Q: What does PBE give for orthorhombic InS in Pnnm?
A: The mean atomic volume is 25 Å^3/atom.
Experiment gives InS (Pnnm) a volume of 23.29 Å³/atom (diffraction).

Q: What does PBEsol give for Cr2AlAs in P2_1, No. 4 (-3% biaxial strain in the (100) plane)?
A: The mean atomic volume is 13 Å^3/atom.

Task: estimate the PET-MAD-S 1.6 (machine-learned potential) result for TaNb2W4Al in P4/mmm, No. 123.
Answer: mean atomic volume 17 Å^3/atom

Q: What does PBEsol give for NiGe2 in Cmce (+1% biaxial strain in the (001) plane)?
A: The mean atomic volume is 15 Å^3/atom.

Q: What does LDA give for In3AlB2N6 in P31m, No. 157?
A: The mean atomic volume is 11 Å^3/atom.

Task: estimate the RPBE result for HfTa3C4 in Pm-3m, No. 221.
Answer: mean atomic volume 12 Å^3/atom

Q: What does LDA give for β-Co?
A: The mean atomic volume is 10 Å^3/atom.
Experimentally, Co (Fm-3m) has a volume of 11.13 Å³/atom (diffraction).

Q: What does MACE-MPA-0+D3(BJ) (machine-learned potential) give for In3GaP3As in Imm2 (Imm2 order with 50% unlike pairs)?
A: The mean atomic volume is 25 Å^3/atom.

Q: What does MACE-MPA-0 (machine-learned potential) give for NaBSe2 in Amm2, No. 38?
A: The mean atomic volume is 25 Å^3/atom.

Task: estimate the WC result for HfZr2TiSe8 in P-42m, No. 111.
Answer: mean atomic volume 23 Å^3/atom

Task: estimate the PBE result for ZrTiSi2 in Pmmm, No. 47.
Answer: mean atomic volume 16 Å^3/atom

Task: estimate the LDA result for face-centered cubic Cu.
Answer: mean atomic volume 11 Å^3/atom
When it is measured, the volume is 11.49 Å³/atom (180 K, diffraction).

Q: What does SevenNet-0 (machine-learned potential) give for MnSe in R-3m, No. 166 (-2% biaxial strain in the (11-20) plane)?
A: The mean atomic volume is 20 Å^3/atom.
In experiments on unstrained MnSe (P63mc), the volume is 24.70 Å³/atom (diffraction).

Task: estimate the r²SCAN+D3(BJ) result for Bi in Im-3m.
Answer: mean atomic volume 30 Å^3/atom
As measured, Bi (R-3m) has a volume of 35.38 Å³/atom (diffraction).

Q: What does LDA give for Cs3CdBr5 in I4/mcm?
A: The mean atomic volume is 37 Å^3/atom.
In experiments on it, the volume is 40.29 Å³/atom (diffraction).

Q: What does PET-MAD-S 1.6 (machine-learned potential) give for HgZnSSe in P3m1?
A: The mean atomic volume is 24 Å^3/atom.